crystal, space group, system, functional, remark, result, measured
orthorhombic VBaN2, "Cmce, no. 64", -, DFT (r2SCAN), -, magnetic moment 0.0 μ_B/atom, -
monoclinic Mo2W5V4, "C2/m, no. 12", -, DFT (r2SCAN), -, rigidity modulus 100 GPa; Young's modulus 268 GPa, -
orthorhombic SrAl2O4 (strontium aluminate), "Cmcm, no. 63", -, hybrid DFT (HSE06), -, theoretical VBM–CBM gap 5.5 eV, SrAl2O4 (P21): optical gap = 6.5 eV (onset of fundamental absorption in VUV spectra)
(110) monoclinic In2Cu2TeS3 surface, "C2, no. 5", -, r²SCAN+rVV10, -, specific surface energy 0.6 J/m², -
(301) orthorhombic Al3Ag7 surface, "Pmmn, no. 59", -, DFT (r2SCAN), -, E_vac − E_F 4.4 eV, -
Fe8Al3, R-3m, -, DFT (PBEsol), -, rigidity modulus 89 GPa; Young's modulus 230 GPa, -
(010) monoclinic ZnC4N2H14Cl4 surface, "P21/c, no. 14", -, band alignment in G0W0 (on r²SCAN's bands), the crystal distorts in a learned potential, "G0W0 ionization potential 8.81 eV; E_vac − E_CBM (G0W0, most stable face) 2.02 eV", -
MnP-type nickel monosilicide, "Pnma, no. 62", interstitial Al atom, DFT (r2SCAN), -, difference in total cell magnetic moment (with minus without one interstitial Al atom) 0.00 Bohr magnetons, -